Compound & Symmetry & observed & Theory & Result \\
\hline
FeScF6 & Fm-3m & - & r2SCAN+U & gap slope with pressure 5.3 meV/GPa; calculated gap slope with log volume -0.56 eV; calculated least direct gap slope with log volume -0.57 eV; log moment slope with log volume 0.01; hydrostatic bulk modulus 106 GPa \\
Ca2BiGaO6 & P21/c & - & r2SCAN & gap slope with pressure 43.4 meV/GPa; calculated gap slope with log volume -6.63 eV; calculated least direct gap slope with log volume -7.19 eV; hydrostatic bulk modulus 153 GPa \\
Li5TlO4 & P42/nmc & - & r2SCAN & gap slope with pressure 32.8 meV/GPa; calculated gap slope with log volume -2.78 eV; calculated least direct gap slope with log volume -2.78 eV; hydrostatic bulk modulus 84.8 GPa \\
InB3O6 & Ibam & - & r2SCAN & gap slope with pressure 75.7 meV/GPa; calculated gap slope with log volume -11.7 eV; calculated least direct gap slope with log volume -12.7 eV; hydrostatic bulk modulus 155 GPa \\
CsRb5Bi2 & P3m1 & - & r2SCAN+rVV10 & gap slope with pressure 70.0 meV/GPa; calculated gap slope with log volume -0.74 eV; calculated least direct gap slope with log volume -1.15 eV; hydrostatic bulk modulus 10.6 GPa \\
C16H20N4O4 & P-1 & - & r2SCAN+rVV10 & gap slope with pressure -98.0 meV/GPa; calculated gap slope with log volume 1.00 eV; calculated least direct gap slope with log volume 0.77 eV; hydrostatic bulk modulus 10.2 GPa \\
Ba2Ca(BO3)2 & R-3m & - & r2SCAN & gap slope with pressure 97.4 meV/GPa; calculated gap slope with log volume -7.60 eV; calculated least direct gap slope with log volume -7.60 eV; hydrostatic bulk modulus 78.0 GPa \\
BiGa2AlSe6 & C2/c & - & r2SCAN+rVV10 & gap slope with pressure -97.6 meV/GPa; calculated gap slope with log volume 1.67 eV; calculated least direct gap slope with log volume 1.11 eV; hydrostatic bulk modulus 17.1 GPa \\
BaBe(PO4)F & Cc & - & r2SCAN & gap slope with pressure 94.0 meV/GPa; calculated gap slope with log volume -7.37 eV; calculated least direct gap slope with log volume -7.61 eV; hydrostatic bulk modulus 78.4 GPa \\
BaAg2GeSeS3 & Cm & - & r2SCAN+rVV10 & gap slope with pressure -12.5 meV/GPa; calculated gap slope with log volume 0.60 eV; calculated least direct gap slope with log volume 3.11 eV; hydrostatic bulk modulus 48.3 GPa \\
Cd4Te3Se & Pmm2 & - & r2SCAN+rVV10 & gap slope with pressure 55.3 meV/GPa; calculated gap slope with log volume -2.49 eV; calculated least direct gap slope with log volume -2.49 eV; hydrostatic bulk modulus 45.0 GPa \\
KS2O3 & Cc & - & r2SCAN & gap slope with pressure -97.1 meV/GPa; calculated gap slope with log volume 1.58 eV; calculated least direct gap slope with log volume 1.71 eV; hydrostatic bulk modulus 16.3 GPa \\
In5P3S3 & Pmm2 & - & r2SCAN+rVV10 & gap slope with pressure 39.5 meV/GPa; calculated gap slope with log volume -1.67 eV; calculated least direct gap slope with log volume -1.67 eV; hydrostatic bulk modulus 42.3 GPa \\
Mg2Al2Te5 & P-3m1 & - & r2SCAN+rVV10 & gap slope with pressure -62.5 meV/GPa; calculated gap slope with log volume 1.90 eV; calculated least direct gap slope with log volume -3.25 eV; hydrostatic bulk modulus 30.4 GPa \\
LiNbO2 & R3m & - & r2SCAN & gap slope with pressure 6.3 meV/GPa; calculated gap slope with log volume -0.97 eV; calculated least direct gap slope with log volume -0.97 eV; hydrostatic bulk modulus 155 GPa \\
Sr2ScCrO6 & C2/m & - & r2SCAN+U & gap slope with pressure -2.0 meV/GPa; calculated gap slope with log volume 0.33 eV; calculated least direct gap slope with log volume -2.47 eV; log moment slope with log volume 1.13; hydrostatic bulk modulus 166 GPa \\
C5H3NOS & P21/c & - & r2SCAN+rVV10 & gap slope with pressure -107 meV/GPa; calculated gap slope with log volume 1.18 eV; calculated least direct gap slope with log volume 1.48 eV; hydrostatic bulk modulus 11.0 GPa \\
AgAuGa2O4 & P-6m2 & - & r2SCAN & gap slope with pressure 14.1 meV/GPa; calculated gap slope with log volume -2.32 eV; calculated least direct gap slope with log volume -4.70 eV; hydrostatic bulk modulus 164 GPa \\
KC6OF5·2H2O & C2/c & - & r2SCAN+rVV10 & gap slope with pressure -1.9 meV/GPa; calculated gap slope with log volume 0.04 eV; calculated least direct gap slope with log volume 0.04 eV; hydrostatic bulk modulus 22.7 GPa \\
BaSF6 & C2 & - & r2SCAN & gap slope with pressure 1.4 meV/GPa; calculated gap slope with log volume -0.04 eV; calculated least direct gap slope with log volume -0.17 eV; hydrostatic bulk modulus 28.5 GPa \\
rhombohedral AgBiSe2 & R-3m & - & r2SCAN & gap slope with pressure -13.9 meV/GPa; calculated gap slope with log volume 0.85 eV; calculated least direct gap slope with log volume 0.45 eV; hydrostatic bulk modulus 60.9 GPa \\
Ca2SnO4 & Pbam & bulk modulus = 125 GPa (orthorhombic Pb2PtO4-type, 300 K, high-pressure synchrotron powder XRD) & r2SCAN & gap slope with pressure 39.4 meV/GPa; calculated gap slope with log volume -5.19 eV; calculated least direct gap slope with log volume -5.16 eV; hydrostatic bulk modulus 132 GPa \\
kutnohorite CaMn(CO3)2 & - & - & r2SCAN+U & gap slope with pressure -34.3 meV/GPa; calculated gap slope with log volume 3.14 eV; log moment slope with log volume 0.04; hydrostatic bulk modulus 91.4 GPa \\
Zn5In2S8 & I-4m2 & - & r2SCAN & gap slope with pressure 64.8 meV/GPa; calculated gap slope with log volume -3.86 eV; calculated least direct gap slope with log volume -3.86 eV; hydrostatic bulk modulus 59.5 GPa \\
HgZnTe2 & Pmc21 & - & r2SCAN+rVV10 & gap slope with pressure 71.9 meV/GPa; calculated gap slope with log volume -3.38 eV; calculated least direct gap slope with log volume -3.38 eV; hydrostatic bulk modulus 47.1 GPa \\
Zn(NO3)2 & R3 & - & r2SCAN+rVV10 & gap slope with pressure -7.2 meV/GPa; calculated gap slope with log volume 0.26 eV; calculated least direct gap slope with log volume -0.71 eV; hydrostatic bulk modulus 35.8 GPa \\
Ca3CoN3 & P63/m & - & r2SCAN & gap slope with pressure -13.8 meV/GPa; calculated gap slope with log volume 1.16 eV; calculated least direct gap slope with log volume 1.16 eV; log moment slope with log volume 0.20; hydrostatic bulk modulus 84.1 GPa \\
C12H22CaO14 & C2 & - & r2SCAN+rVV10 & gap slope with pressure -9.6 meV/GPa; calculated gap slope with log volume 0.24 eV; calculated least direct gap slope with log volume -0.05 eV; hydrostatic bulk modulus 25.0 GPa \\
GaMo4Te4S4 & F-43m & - & r2SCAN & gap slope with pressure -24.3 meV/GPa; calculated gap slope with log volume 1.51 eV; calculated least direct gap slope with log volume 0.56 eV; log moment slope with log volume 0.47; hydrostatic bulk modulus 62.2 GPa \\
InGeNbO6 & P42nm & - & r2SCAN & gap slope with pressure 5.6 meV/GPa; calculated gap slope with log volume -1.21 eV; calculated least direct gap slope with log volume -1.21 eV; hydrostatic bulk modulus 216 GPa \\
Ba14Sn3As12 & R3 & - & r2SCAN+rVV10 & gap slope with pressure 20.4 meV/GPa; calculated gap slope with log volume -0.73 eV; calculated least direct gap slope with log volume -0.48 eV; hydrostatic bulk modulus 35.9 GPa \\
monoclinic InTaO4 & - & bulk modulus = 179 GPa (powder, X-ray diffraction under pressure) & r2SCAN & gap slope with pressure 29.3 meV/GPa; calculated gap slope with log volume -5.55 eV; calculated least direct gap slope with log volume -5.27 eV; hydrostatic bulk modulus 190 GPa \\